Simulation summary

Compound & Space group & Theory & Remark & Mean atomic volume [Å³/atom] & expt. \\
\hline
AgIn2AsTe2 & I-4m2 & DFT-PBEsol & doubtful: it relaxed to a cell whose proportions differ from the given one's by over 8% & 31 & - \\
V3PtS7Te & R3m & DFT-PBEsol & - & 18 & - \\
CsRbLi2Cd2Te4 & C222 & DFT (LDA) & - & 30 & - \\
monoclinic Hf5Nb3In4 & Cm & DFT-PBEsol & doubtful: it relaxed to a cell whose proportions differ from the given one's by over 8% & 20 & - \\
TiNbO4 & I41md & SevenNet-l3i5 (machine-learned potential) & - & 12 & - \\
orthorhombic ZrPt4HgAu3 & Fmm2 & DFT-r2SCAN & - & 17 & - \\
cubic K2SBr6 & Fm-3m & MS0 & - & 31 & - \\
hexagonal BaSn3 & P6_3/mmc & DFT-r2SCAN & - & 32 & volume 30.93 Å³/atom (120 K, diffraction) \\
InGa2B2P5 & R3m & DFT-r2SCAN & - & 18 & - \\
LaCoC2 & Cc & DFT-r2SCAN & - & 13 & - \\
monoclinic Mn3Co2IrSi6 & C2/m & DFT-PBEsol & - & 11 & - \\
trigonal Ba2MgH6 & P-3m1 & PET-OMAD-S+D3(BJ) (machine-learned potential) & - & 13 & - \\